At the hybrid DFT (HSE06) level, tetragonal Pb₅Ti₆SnO₁₈ (#99) shows a volume of 13.6 Å3/atom.
At the DFT (r2SCAN) level, WReIrB6 (Ama2) shows a volume of 9.2 Å3/atom.
At the r2SCAN+rVV10 level, rhombohedral La₂SF₄ (#166) shows a volume of 16.0 Å3/atom.
According to DFT (r2SCAN), hexagonal Mo₂SiP (#187) has a volume of 14.6 Å3/atom.
According to DFT (r2SCAN), Sc2NS (P63/mmc) has a volume of 14.3 Å3/atom.
According to hybrid DFT (HSE06), trigonal In₂WO₄ (#164) has a volume of 20.4 Å3/atom.
According to DFT (r2SCAN), orthorhombic Y₃RuO (#62) has a volume of 20.2 Å3/atom.
At the DFT-PBEsol level, hexagonal Sc₃Zr₃CoIn₂ (#189) shows a volume of 20.9 Å3/atom.
At the r2SCAN+rVV10 level, monoclinic Mg₂CdZnTe₄ (#8) shows a volume of 32.3 Å3/atom.
According to r2SCAN+rVV10, rhombohedral TiP₂Se₆ (#146) has a volume of 25.8 Å3/atom.
According to DFT (r2SCAN), Ag3SF2 (Immm) has a volume of 15.9 Å3/atom.
According to r2SCANh, hexagonal Rb₃LuGe₂O₇ (#194) has a volume of 17.1 Å3/atom.
At the vdW-DF3-opt2 level, Li4Bi3 (Immm) shows a volume of 22.5 Å3/atom.
At the DFT (r2SCAN) level, Mn2TiO6 (P42/mnm) shows a volume of 9.6 Å3/atom.
At the r2SCAN+D4 level, rhombohedral As₂TeSe₂ (#166) shows a volume of 24.8 Å3/atom.
At the DFT (r2SCAN) level, pyrochlore La₂Ti₂O₇ shows a volume of 12.9 Å3/atom. In experiments on La2Ti2O7 (P21), the volume is 12.65 Å³/atom (diffraction).